First-principles data

Q: What does r2SCAN give for Y at the Ba position (Y_Ba) in BaFeO3 (Pm-3m) (1 of 7 replaced)?
A: The electronic DOS in a window of about ±0.4 eV centered on the Fermi energy is 0.191 states/eV per atom, the near-EF spin polarization is 5.15 %, the total spin moment per cell is 27.93 μB and the largest local magnetic moment (spin contribution) is 3.431 μB.

Q: What does HSEsol give for N at the O position (N_O) (site 4 of 4) in MgTi2O4 (R3m) (1 of 16 replaced)?
A: The electronic DOS in a window of about ±0.4 eV centered on the Fermi energy is 0.269 states/eV per atom.

Task: estimate the r2SCAN result for a neutral Sb-on-Pd antisite defect (Sb_Pd) (12-fold site) in Pd6SnSb2 (P-62m) (periodic cell with 27 atoms).
Answer: electronic DOS in a window of about ±0.4 eV centered on the Fermi energy 0.378 states/eV per atom

Q: What does r2SCAN give for the (110) surface of CrRu5Al4 (P4/mmm) (6.3 Å film) (remark: doubtful)?
A: The electronic DOS in a window of about ±0.2 eV centered on the Fermi energy is 0.918 states/eV per atom, the near-EF spin polarization is 30.99 % and the largest local magnetic moment (spin contribution) is 2.840 μB.

Task: estimate the PBEsol result for a (110) thin film of Ta2NbRu2Cu (t ≈ 8 Å, outermost Ru atoms replaced with Ni).
Answer: electronic DOS in a window of about ±0.2 eV centered on the Fermi energy 0.919 states/eV per atom

Task: estimate the r2SCAN result for the GdPtP (11-20) surface (P-6m2) (6.2-Å-thick slab).
Answer: total magnetic moment per atom 2.4 μB/atom

Q: What does HSE06 give for the PdAu2Sn6 (100) surface (C2/m) (5.0-Å-thick slab)?
A: The electronic DOS in a window of about ±0.2 eV centered on the Fermi energy is 0.403 states/eV per atom.

Q: What does optPBE-vdW give for Pt substituting for Ni in Ca2NiWO6 (P21/c) (1 in 4)?
A: The total spin moment per cell is 5.999 μB and the largest local magnetic moment (spin contribution) is 1.552 μB.

Task: estimate the r2SCAN result for CuAl2-type Ta2Ni (I4/mcm).
Answer: a-axis lattice constant 6.189 Å, c lattice constant 4.842 Å, ρ_calc 15.06 g/cm³, average nearest-neighbor distance 2.556 Å and minimum nearest-neighbour distance 2.421 Å
In experiments on it, a = 6.197, c = 4.86 Å (diffraction).

Q: What does PBEsol give for a neutral La interstitial in La3Rh4Ga2 (C2/m) (27-atom cell, from the pure elements)?
A: The defect formation energy is 1.6 eV.

Q: What does r2SCAN+D3(BJ)-ATM give for IrIn3 (Cmcm)?
A: The electronic DOS in a window of about ±0.2 eV centered on the Fermi energy is 0.355 states/eV per atom.

Task: estimate the r2SCAN result for Sc at the La position (Sc_La) in Rb2LaOsO6 (Fm-3m) (1 of 4 replaced).
Answer: electronic DOS in a window of about ±0.4 eV centered on the Fermi energy 0.477 states/eV per atom